crystal & space group & case & theory & remark & atomic volume [Å3/atom] & measured \\
\hline
Mn$_{5}$CdS$_{6}$ & C2/m, monoclinic & - & PBE & not the ground state & 17.6 & - \\
δ′-Ti$_{2}$N & - & P = 5 GPa & CHGNet 0.3.0 (machine-learned potential) & - & 12.1 & Ti2N (I41/amd) at ambient pressure: volume 12.58 Å³/atom (diffraction) \\
Ni$_{3}$PdFe$_{2}$Mn$_{2}$ & Pmmm, orthorhombic & - & PBE & - & 12.5 & - \\
Sn$_{4}$Cu$_{3}$Au & Pmma, orthorhombic & (001) in-plane biaxial strain of -2% & PET-MAD-S 1.6 (machine-learned potential) & - & 19.6 & - \\
trigonal Sr$_{2}$PbMgNb$_{2}$O$_{9}$ & P-3m1 & under 20 GPa & PET-OMat-S (machine-learned potential) & - & 12.0 & - \\
NbTa$_{2}$TiC$_{4}$ & Cm, monoclinic & (010) in-plane biaxial strain of +3% & SevenNet-l3i5 (machine-learned potential) & - & 11.5 & - \\
Ce3SnO8 & C2/m & - & MACE-MPA-0+D3(BJ) (machine-learned potential) & - & 12.8 & - \\
ZnCdSSe & P$\bar{6}$m2, hexagonal & - & LDA & - & 24.7 & - \\
NbB2 & P63/mmc & at 8 GPa & PET-MAD-S 1.6 (machine-learned potential) & - & 9.5 & - \\
InSc$_{2}$Y$_{2}$N$_{5}$ & I4/mmm, tetragonal & (001) in-plane biaxial strain of +0.5% & PBE & - & 13.3 & - \\
VNb$_{4}$TaN$_{6}$ & P$\bar{6}$, hexagonal & - & r2SCAN & - & 11.1 & - \\
B2 AlIr & - & - & r2SCAN & - & 13.4 & - \\
Ta3WS8 & Cmmm & - & PET-OMAD-S (machine-learned potential) & - & 19.1 & - \\
Hf$_{4}$La$_{2}$LiNaO$_{12}$ & P1, triclinic & - & MACE-MPA-0 (machine-learned potential) & - & 13.3 & - \\
Cr$_{3}$Sm$_{2}$Ge$_{5}$ & C2/c, monoclinic & - & PBE & - & 18.3 & - \\
zinc-blende SnGe & - & - & r2SCAN & - & 28.6 & - \\